Calculations on ordered In₀.₅Ga₀.₅Te₀.₅S₂.₅ [P1, #1] with revTPSS (remark: doubtful) yield a mean electron mass of 1.18 electron masses.

Calculations on Ru2GeSi [Fm-3m] with MACE-MPA-0 (machine-learned potential) yield an energy of formation of -0.4 eV per atom.

Experimentally, LiNbO2 (P63/mmc) has a volume of 9.66 Å³/atom (diffraction). Calculations on LiNbO2 [P63/mmc] with PET-MAD-S 1.6+D3(BJ) (machine-learned potential) yield a volume of 9 Å³ per atom.

With r²SCAN, we obtain for Pb₃HgSTe₃ [Pm, #6] a mean electron mass of 0.47 electron masses.

Calculations on CdY₂Ag [P4/mmm, #123] (+2.4% biaxial strain in the (001) plane) with optB86b-vdW yield a volume of 25 Å³ per atom.

With GGA-PBEsol, we obtain for Bi₂AsSeS [C2/m, #12] a bulk modulus of 39 GPa.

Calculations on Li2Pb [Cmcm] with optB86b-vdW yield a calculated band gap of 0.0 eV.

With MACE-MPA-0 (machine-learned potential), we obtain for Sr₂TlIO₆ [R3, #146] a bulk modulus of 70 GPa.

With HSE, we obtain for Ni6GeSi2 [P-62m] (remark: doubtful: it relaxed to a cell whose proportions differ from the given one's by over 8%) a density of states within about 0.2 eV of the Fermi level of 0.186 states/eV per atom.

Calculations on ordered TaW₀.₅Mo₀.₅As₂ [Amm2, #38] (on the lattice of Ta2WMoP4) with HSE yield a density of states within about 0.2 eV of the Fermi level of 0.289 states/eV per atom.

With GGA-PBEsol, we obtain for Al₂Pd₃Zn [P4/mmm, #123] a density of states within about 0.2 eV of the Fermi level of 0.337 states/eV per atom, a shear modulus (Hill average) of 54.49 GPa, a Young's modulus (Hill average) of 147.5 GPa, an elastic constant C11 of 203.4 GPa, an elastic constant C12 of 151.8 GPa and an elastic constant C13 of 150.3 GPa.

Calculations on V₄CN₃ [Cmm2, #35] with HSE yield a calculated band gap of 0.0 eV.